DFT results

Ni6GaSn (P-6m2) (+1.2% biaxial strain in the (0001) plane) was studied in DFT-PBE, where its volume equals 12.5 Å³/atom.
Within GW (G0W0@PBEsol), ZrTiO4 (Cmmm) (-0.8% biaxial strain in the (100) plane) is found to have a computed band gap of 3.58 eV. Experiment gives unstrained ZrTiO4 (alloy, Pbcn) a band gap of 3.65 eV (diffuse reflectance at room temperature).
Within DFT-PBEsol, Ni2AgCuPd2 (Amm2) is found to have a volume of 15.1 Å³/atom.
GeHfO₄ (Cmmm) (+2% equibiaxial strain in (001)) was studied in LAK, where its hole mass (harmonic mean over directions) equals 1.826 m_e, its energy relative to the unstrained cell equals 9.218 meV/atom and its mean in-plane stress, positive in tension equals 7.577 GPa.